DFT results

LDA run on CuSn3O4 (space group No. 99), +3% biaxial strain in the (001) plane, other dimensions held finished: density of electronic states g(E) within roughly 0.2 eV on either side of the Fermi level = 0.253 states/eV per atom
PBEsol run on ScCu2InS4 (space group No. 82), +1.5% biaxial strain in the (100) plane, other dimensions held finished: energy relative to the unstrained structure = 4.169 meV/atom, avg. in-plane stress (+ = tension) = 2.317 GPa
PBEsol run on ordered Al0.25Ga0.75P0.25As0.75 (space group No. 6) finished: theoretical lowest direct bandgap = 0.842 eV
Vashishta (force field) run on SiO2 (space group No. 152), at 5 GPa finished: ΔH relative to P6222 = -40.78 meV/atom
r²SCAN run on Zr5C2N3 (space group C2/m) finished: cell volume per atom = 12.5 Å³/atom
MACE-MPA-0 (machine-learned potential) run on HfTi2IrSi4 (space group No. 6), +2.4% biaxial strain in the (001) plane finished: energy relative to the unstrained structure = 9.067 meV/atom, avg. in-plane stress (+ = tension) = 3.910 GPa
PET-OMAD-S (machine-learned potential) run on Ta3CN2 (space group Amm2), +1.5% biaxial strain in the (010) plane finished: energy relative to the unstrained structure = 8.703 meV/atom, avg. in-plane stress (+ = tension) = 8.047 GPa
EAM (force field) run on Au3Fe (space group No. 12) finished: frequency of the lowest Γ-point optical mode (negative values denote imaginary frequencies) = 62.49 cm-1
PBEsol run on ordered AlP0.5Sb0.5 (space group No. 160) finished: theoretical band gap = 0.42 eV
MACE-MPA-0 (machine-learned potential) run on MoGeSi (space group P4mm) finished: G_VRH = 141.8 GPa, Young's modulus (Voigt–Reuss–Hill average) = 340.9 GPa, elastic constant C11 = 383.0 GPa, elastic constant C12 = 109.4 GPa, elastic constant C13 = 101.4 GPa, elastic constant C33 = 332.2 GPa
r²SCAN run on ordered Hf0.75Zr0.25O2 (space group No. 2) finished: total energy with respect to the I-42m-ordered phase = -0.138 meV/atom
PBEsol run on LuInGaAlO6 (space group No. 8), -1.2% uniaxial strain along [010] finished: hole eff. mass (directional harmonic avg.) = 2.215 m_0
PBE run on WTiV2O8 (space group No. 10), -1.5% uniaxial strain along [001] finished: theoretical band gap = 0.00 eV
PBE run on HfGeSiO6 (space group P2) finished: electron effective mass = 0.66 m_0
LDA run on SnSe2O6 (space group No. 205) finished: cell volume per atom = 14.5 Å³/atom
PBE run on SrPbHfTiO6 (space group No. 82), -1% biaxial strain in the (100) plane (remark: doubtful) finished: hole eff. mass (directional harmonic avg.) = 1.717 m_0
PBE0 run on spinel Y2CdS4 (space group Fd-3m), -1.5% biaxial strain in the (001) plane finished: theoretical band gap = 2.82 eV
PBE run on cubic CsSnBr3, -2% uniaxial strain along [110] finished: theoretical band gap = 0.62 eV
PBE run on ordered Na0.75Li0.25I (space group No. 215) finished: G_VRH = 2.40 GPa, Young's modulus (Voigt–Reuss–Hill average) = 6.72 GPa, elastic constant C11 = 13.34 GPa, elastic constant C12 = 10.68 GPa, elastic constant C44 = 3.54 GPa
LDA run on TaNbC2 (space group P-6), +3% biaxial strain in the (0001) plane finished: out-of-plane strain ε_⊥ for the (0001) orientation = -2.441 %
PBE+U run on EuCa2Ge3O9 (space group No. 2) finished: total magnetic moment per atom = 0.47 μB/atom
r²SCAN run on Sr2SnNbO6 (space group No. 123) finished: density of electronic states g(E) within roughly 0.2 eV on either side of the Fermi level = 0.338 states/eV per atom
SevenNet-0 (machine-learned potential) run on NiFe2 (space group Fm-3m) finished: formation energy per atom = 0.48 eV atom⁻¹
PBE run on Ta4SeTe, sheet, +2.25% uniaxial strain in its plane, at right angles to a shortest lattice vector (remark: doubtful) finished: E_vac − E_F = 3.83 eV
PBEsol run on HfTi3Si2Ge2 (space group Pm) finished: formation energy per atom = -0.77 eV atom⁻¹
PET-OMat-S (machine-learned potential) run on B2Te5 (space group No. 87) finished: cell volume per atom = 28.7 Å³/atom
PBEsol run on TaSiCSn (space group No. 156), at 10 GPa finished: density of electronic states g(E) within roughly 0.4 eV on either side of the Fermi level = 0.670 states/eV per atom
GFN1-xTB (tight binding) run on TiMo2PtS8 (space group No. 156), +2% biaxial strain in the (0001) plane (remark: doubtful: it relaxed to a cell whose proportions differ from the given one's by over 8%) finished: density of electronic states g(E) within roughly 0.4 eV on either side of the Fermi level = 0.511 states/eV per atom, energy relative to the unstrained structure = 5.844 meV/atom, avg. in-plane stress (+ = tension) = 2.663 GPa
rigid-ion Morse (force field) run on pyrite-type SnO2, at 8 GPa finished: cell volume per atom = 10.8 Å³/atom; vs measured: SnO2 (P42/mnm) at ambient pressure: volume = 11.92 Å³/atom (diffraction)
PBEsol run on CsSnBr2I (space group No. 38), -1% uniaxial strain along [001] finished: longest Cs bond length in the first coordination shell = 4.229 Å, average Poisson strain = 0.331 %
PET-OMat-S+D3(BJ) (machine-learned potential) run on BiCl3 (space group No. 147) finished: formation energy per atom = -1.25 eV atom⁻¹; vs measured: BiCl3 (phase not stated): formation enthalpy = -379 kJ/mol (298 K)
PBEsol run on AgFeS2O8 (space group No. 12) finished: total magnetic moment per atom = 0.42 μB/atom